{"compound": "RuCo3NiSi10", "space_group": "Imm2", "method": "PBEsol", "volume per atom [Å³ per atom]": 13.0}
{"compound": "rhombohedral BiFeO3", "space_group": "R3c", "method": "PBEsol", "highest spin magnetic moment among all atomic sites [μB]": 3.684, "experiment": "ordered moment 3.9 μB (for Fe, give or take 0.2, including the spin that spreads onto neighbouring oxygen, at 5 K, by inelastic neutron scattering, on a single crystal)"}